1. AlGaNSb in Pmc2_1: r2SCAN meta-GGA (remark: without LO-TO splitting) highest Γ-point phonon frequency 727 cm^-1
2. Al3BP3Sb in Pmm2, at the lattice parameters of Al3BP3As: r2SCAN+D3(BJ) DOS near EF (about ±0.4 eV) 0.072 states/eV per atom
3. MgHg5S3Se3 in P3m1: HSE06 hybrid DFT calculated bandgap 0.41 eV
4. ScCuO2 in P-421m: optB88-vdW average volume per atom 11.1 Å³ per atom [experimental value: ScCuO2 (P63/mmc): volume 12.77 Å³/atom (100 K, diffraction)]
5. MoWSiN in Pmm2: PET-MAD-S 1.6 (machine-learned potential) G_Hill 116.6 GPa, polycrystalline Young's modulus (Hill) 302.6 GPa, Poisson's ratio (Voigt–Reuss–Hill average) 0.298, longitudinal sound velocity vl (polycrystalline) 6.222 km/s, transverse wave speed cT in a polycrystalline solid 3.337 km/s, Debye temperature from elastic constants 474.7 K
6. SrGeSe2 in Cm: DFT-LDA ΔHf -1.13 eV/atom
7. Mo2TiTaSi4 in Pm: HSE06 hybrid DFT (remark: doubtful: it includes the strain energy of another functional's geometry) ΔHf -0.48 eV/atom
8. Sn3Si4C3 in R3m: r2SCAN meta-GGA DOS near EF (about ±0.2 eV) 0.168 states/eV per atom
9. CaAgRhH6 in F-43m, +1.5% uniaxial strain along [001], other dimensions held: r2SCAN meta-GGA lowest ω_opt(Γ) (< 0 if imaginary) -53.52 cm^-1, average high-frequency dielectric constant 5.040, long-wavelength refractive index n∞ averaged over polarisation directions 2.245, ne − no 0.006
10. AuMg2N in R3m: HSE06 hybrid DFT (remark: doubtful: it includes the strain energy of another functional's geometry) ΔHf -0.59 eV/atom
11. Au in Fm-3m, -1.5% uniaxial strain along [001]: HSE06 hybrid DFT average volume per atom 17.5 Å³ per atom [experimental value: unstrained Au (Fm-3m): volume 16.88 Å³/atom (293 K, diffraction)]
12. PtAg8 in I4/mmm: r2SCAN-L ΔHf -0.02 eV/atom
13. AlB2-type TiB2 in P6/mmm, biaxial ε∥ = -1.2%, (10-10) plane: HSEsol DOS near EF (about ±0.2 eV) 0.091 states/eV per atom, strain energy per atom 5.352 meV atom⁻¹, mean in-plane normal stress in the tension-positive convention -8.983 GPa
14. Sr2BaLi3P3 in R32: PBEsol+D3(BJ) (remark: doubtful: it includes the strain energy of another functional's geometry) ΔHf -0.95 eV/atom
15. MgGeN2 in R3m: RPA@r2SCAN ΔHf -0.48 eV/atom
16. Nb2Ca3O8 in C2/m: HSE06 hybrid DFT calculated direct gap Eg,dir 5.972 eV
17. Ba4As2BrI in R-3m: DFT-LDA G_Hill 17.27 GPa, polycrystalline Young's modulus (Hill) 44.15 GPa, c11 59.70 GPa, c12 19.34 GPa, c13 25.00 GPa
18. Ta2Zr2VN5 in P-6m2: TM DOS near EF (about ±0.2 eV) 0.417 states/eV per atom
19. PbSn4S2Se3 in Imm2: HISS calculated direct gap Eg,dir 0.230 eV
20. Sn2CaAs in P4/mmm: SOGGA (remark: doubtful) average band velocity magnitude at EF 7.795 10⁵ m/s
21. Mo3SnS6Te2 in P3m1: rev-vdW-DF2 (remark: doubtful: it includes the strain energy of another functional's geometry) ΔHf -0.55 eV/atom
22. ordered In0.25Al0.25Ga0.5As in I-4: GW (G0W0@r2SCAN) calculated bandgap 1.56 eV
23. ordered In2Se2.5S0.5 in Cm: r2SCAN+D3(BJ) d_min(Se–first shell) 2.620 Å, longest Se–neighbour distance in the first coordination sphere 2.815 Å
24. Zn2MnBa2Sb2O2 in I4/mmm: r2SCAN meta-GGA average volume per atom 21.5 Å³ per atom